Computed values

formula; space group; case; theory; result; measured
Sc4Ru2CuIn; R-3m; -; r²SCAN; "L* 73; a* -5; b* 1; C* value in CIELAB color space 5"; -
ordered Mg0.5Zn2.5Ni2; No. 123; -; r²SCAN; "real part of the dielectric function at 633 nm -8.6; imaginary permittivity ε″ at 633 nm 14"; -
Ag2In2GeO6; No. 12; -; r²SCAN; average volume per atom 14.6 A^3/atom; -
mawbyite (PbFe2(AsO4)2(OH)2); -; -; r²SCAN+U; spacing between the uppermost valence band and the next one of like spin 0.09 eV; -
TiNi4Al3; No. 123; -; r²SCAN; "reflectivity (450 nm) 52 %; reflectivity (550 nm) 48 %; reflectivity (633 nm) 46 %; reflectivity (650 nm) 45 %"; -
Fe7Ge4; No. 187; -; r²SCAN; "d ln μ/d ln V of the magnetic moment μ 0.79; bulk modulus (K) 138 GPa"; -
Sc6CrRu5; No. 65; 99Ru Mössbauer effect; r²SCAN; mean IS (vs. metallic Ru) -0.09 mm/s; -
Aurivillius-phase PbBi2Nb2O9; No. 36; -; r²SCAN; computed band gap 2.72 eV; optical gap = 2.88 eV (at an unstated temperature, by diffuse reflectance, on a powder)
NiRhPd4; C2/m; -; r²SCAN; "mean Bader charge on nickel atoms 0.38 e; mean Bader charge on rhodium atoms -0.02 e; mean Bader charge on palladium atoms -0.09 e"; -
CoRh4Ga3; No. 47; -; r²SCAN; ρλ along the worst axis 38.1 ×10⁻¹⁶ Ω m²; -
C26H42N4; No. 2; -; r²SCAN+rVV10; "electron density-of-states effective mass 5.6 mₑ; effective DOS Nc (T = 300 K) 3.3e+20 cm^-3; spacing of the two lowest CBs 0.22 eV; hole effective mass 17 mₑ; hole density-of-states effective mass 7.6 mₑ; Nv at 300 K 5.3e+20 cm^-3"; -
Hf2Ta4Al3C3; C2/c; -; r²SCAN; "electron occupation of the 5d subshell per hafnium atom 3.0; band center ε_5d − EF of occupied Hf states -3.07 eV; electron occupation of the 5d subshell per tantalum atom 3.9; band center ε_5d − EF of occupied Ta states -3.35 eV; electron occupation of the 3p subshell per aluminum atom 2.3; band center ε_3p − EF of occupied Al states -3.18 eV"; -
VFeCoNi; No. 47; -; r²SCAN; "reflectivity (450 nm) 62 %; reflectivity (550 nm) 68 %; reflectivity (633 nm) 66 %; reflectivity (650 nm) 66 %"; -
Rb6Cl5F; C2/m; -; HSE06; computed band gap 6.31 eV; -
AgPuTiS4; No. 74; -; HSE06; computed band gap 0.14 eV; -
MgZr4O9; No. 12; -; r²SCAN; "elastic constant C11 229 GPa; elastic constant C12 118 GPa; elastic constant C13 158 GPa; elastic constant C22 293 GPa; elastic constant C23 92.0 GPa; elastic constant C33 289 GPa"; -